DFT results

Calculations on Hg4TeS3 in P-43m with PET-OMat-S+D3(BJ) (machine-learned potential) yield a volume of 28.2 Å³ per atom.
With PET-OMat-S (machine-learned potential), we obtain for Pr2CaS3 in P-3m1 a volume of 24.1 Å³ per atom.
With DFT-PBEsol, we obtain for In2RhPd in P4/mmm a lowest zone-centre optic mode frequency (negative when imaginary) of 92.47 cm⁻¹, a 300 K lattice-scattering resistivity in the basal plane of 17.62 μΩ·cm, a phonon-limited resistivity along the c axis at 300 K of 11.59 μΩ·cm, an e-ph coupling constant of 0.536 and an average distance an electron travels between collisions at 300 K of 10.99 nm.
With PET-OMat-S (machine-learned potential), we obtain for NiRhLa in Imma a lowest zone-centre optic mode frequency (negative when imaginary) of 84.72 cm⁻¹.
With PET-OMat-S (machine-learned potential), we obtain for AuCsTe3 in C2/c a bulk elastic modulus of 11 GPa.
Calculations on LiRuF6 in P312 (-1.2% biaxial strain in the (0001) plane) with DFT (LDA) yield a largest on-site spin moment of 1.482 μ_B.
Calculations on Tl4Cu3AgS4 in I-42m with r2SCAN+rVV10 yield a harmonic mean of the directional hole effective masses of 0.604 mₑ and a highest zone-center phonon frequency of the computed cell of 270.5 cm⁻¹.
Calculations on dicobalt nitride in Pnnm (biaxial ε∥ = +2.4%, (001) plane) with hybrid DFT (HSE06) yield a volume of 8.9 Å³ per atom. In experiments on unstrained Co2N (Pnnm), the volume is 9.52 Å³/atom (diffraction).
With rVV10, we obtain for Zr2SSe2Te in Pm a volume of 27.1 Å³ per atom.
With DFT (r2SCAN), we obtain for strontium hexafluoroplumbate in R-3 a calculated bandgap of 4.68 eV.
With HSEsol, we obtain for cuprous oxide in Cmcm a volume of 13.2 Å³ per atom. In the lab, Cu2O (Pn-3m) shows a volume of 12.96 Å³/atom (diffraction).
Calculations on PdCs2C2 in P-3m1 with DFT-PBEsol yield a calculated bandgap of 1.63 eV.